Calculated properties

We ran GFN1-xTB (tight binding) on SnSiGe2 in R3m (+1.6% uniaxial strain along [0001]) and found that its energy difference ΔE with respect to the unstrained lattice is 2.042 meV atom⁻¹ and its applied uniaxial stress (σ > 0 for tension) is 1.488 GPa.

When Bi2SbTe3 in P3m1 (-2% equibiaxial strain in (0001)) is calculated with PET-OMAD-S+D3(BJ) (machine-learned potential), the energy difference ΔE with respect to the unstrained lattice is 3.140 meV atom⁻¹ and the average in-plane stress (σ_xx + σ_yy)/2 (tensile > 0) is -0.847 GPa.

When CrNbS2Se2 in P2/m (-1.2% uniaxial strain along [010]) is calculated with rev-vdW-DF2, the distance from Se to its farthest first-shell neighbor is 2.594 angstrom and the average lateral strain is 0.282 %.

We ran PBE+D3 on In2B3P5 in Imm2 and found that its mean density of states in a window of roughly ±0.2 eV centred on E_F is 0.024 states/eV per atom.

When Ge5Si in Imm2 (-0.75% biaxial strain in the (001) plane) is calculated with DFT (r2SCAN), the average volume per atom is 22.1 Å^3/atom.

We ran DFT-LDA on Zn3S2Te in I-4m2 and found that its average volume per atom is 21.1 Å^3/atom.

When TiGe in F-43m is calculated with DFT (PBE), the calculated E_g is 0.18 eV.

When a 2D slab of boron nitride (biaxially strained in plane by +0.75%) is calculated with MACE-MPA-0 (machine-learned potential), the energy difference ΔE with respect to the unstrained lattice is 2.493 meV atom⁻¹ and the avg. in-plane σ_2D (tension > 0) is 1.934 N/m.

When a sheet of ZnWO4 (-1% biaxial strain in its plane) is calculated with DFT-LDA, the CBM depth below vacuum is 4.46 eV.

We ran DFT (r2SCAN) on WMo2C3 in P-6m2 (uniaxially strained by -1% along [1-100]) and found that its unit cell dimension a is 2.896 angstrom, its cell length c is 8.495 angstrom, its mass density is 11.01 g cm⁻³, its ⟨d_NN⟩ is 2.189 angstrom, its shortest bond length from C to its first coordination sphere is 2.188 angstrom and its distance from C to its farthest first-shell neighbor is 2.199 angstrom.

We ran MACE-MPA-0 (machine-learned potential) on InGaNAs in Pm (+1% equibiaxial strain in (001)) and found that its average volume per atom is 19.7 Å^3/atom.

When lithium gallium disulfide in P-3m1 is calculated with DFT (PBEsol), the average volume per atom is 16.1 Å^3/atom. In the lab, LiGaS2 (Pna21) shows a volume of 19.90 Å³/atom (diffraction).

When a 2D slab of germanium(II) selenide is calculated with HSE06@PBE, the CBM depth below vacuum is 3.14 eV.

We ran PBE+U on Cr3Tl2Se6O18 in P1 and found that its unit cell dimension a is 4.964 angstrom, its lattice parameter b is 10.22 angstrom and its cell length c is 10.35 angstrom.

When CaZn3S3Se in P3m1 is calculated with DFT (PBEsol), the hole eff. mass (directional harmonic avg.) is 0.466 m₀.

We ran DFT (PBE) on CaGa2 in R-3m and found that its average volume per atom is 25.4 Å^3/atom.

When KCoP2O7 in P-1 is calculated with DFT (r2SCAN), the maximum atom-resolved spin moment is 3.060 μB.

We ran GFN1-xTB (tight binding) on rock-salt TiC in Fm-3m and found that its polycrystalline longitudinal elastic wave velocity v_l is 9.527 km s⁻¹, its aggregate shear-wave velocity V_S is 5.266 km s⁻¹ and its Debye temperature derived from elastic moduli is 816.4 K. In the lab, TiC (Fm-3m) shows a longitudinal speed of sound of 10.03 km/s (298 K), a transverse speed of sound of 6.1 km/s (ceramic, 96% dense, pulse-echo ultrasonic) and a Debye temperature of 916 K (single crystal).

When Pb3GeSn2 in Imm2 is calculated with SevenNet-0 (machine-learned potential) (remark: doubtful: it relaxed to a cell whose proportions differ from the given one's by over 8%), the lowest q = 0 optical phonon frequency ν_opt (minus sign if imaginary) is 15.26 cm-1.

We ran PET-OMat-S (machine-learned potential) on MnRuCo2Pb2 in P-3m1 and found that its Voigt–Reuss–Hill shear modulus is 40.09 GPa, its VRH Young's modulus is 108.9 GPa, its C11 is 207.1 GPa, its C12 is 99.38 GPa, its C13 is 100.1 GPa and its C33 is 152.2 GPa.

When cubic perovskite strontium zirconium trioxide is calculated with DFT (PBE), the bulk modulus B is 153 GPa. Measurements on SrZrO3 (Pnma) find a bulk modulus of 157 GPa (powder, quoted from McKnight et al. and Knight and Bull).

When Ga2B2N3P in Amm2 is calculated with DFT (PBE), the effective mass of electrons is 0.25 m₀.

We ran DFT (PBEsol) on WMoO6 in Amm2 and found that its formation energy is -2.09 eV per atom.

We ran LAK on Hf2Nb2Si3Ge in Pm (remark: doubtful: it includes the strain energy of another functional's geometry) and found that its formation energy is -0.58 eV per atom.

When TaTiSi2 in Cmmm (on the lattice of ZrTiSi2) is calculated with DFT (r2SCAN), the ⟨d_NN⟩ is 2.668 angstrom and the average distance from the Ta site to its 12 nearest neighbors is 2.879 angstrom.

When ZrTiSi2 in Pmn21 is calculated with rSCAN, the mean density of states in a window of roughly ±0.2 eV centred on E_F is 0.270 states/eV per atom.

When chromium monoantimonide in P63/mmc (constrained to the CrAs lattice) is calculated with DFT (PBEsol), the net spin moment is 0.95 μB per atom.

When TaMnCoAl in F-43m is calculated with SevenNet-0 (machine-learned potential), the lowest q = 0 optical phonon frequency ν_opt (minus sign if imaginary) is 145.3 cm-1.

When Co6TiSiGe5 in P6mm (uniaxial strain ∥ [0001]: +1.5%, transverse dimensions constant) is calculated with DFT (r2SCAN), the mean density of states in a window of roughly ±0.4 eV centred on E_F is 0.787 states/eV per atom, the spin polarization ratio near the Fermi energy is -27.41 % and the maximum atom-resolved spin moment is 1.096 μB.

We ran DFT (PBEsol) on TiSiGeNbO8 in I-4m2 and found that its mean density of states in a window of roughly ±0.4 eV centred on E_F is 0.294 states/eV per atom, its spin polarization ratio near the Fermi energy is 65.60 % and its maximum atom-resolved spin moment is 0.589 μB.

We ran BLYP on IrMn in Pm-3m and found that its net spin moment is 1.96 μB per atom.

We ran PET-MAD-S 1.6 (machine-learned potential) on Sr4CuCoN4 in C2/m and found that its average volume per atom is 18.4 Å^3/atom.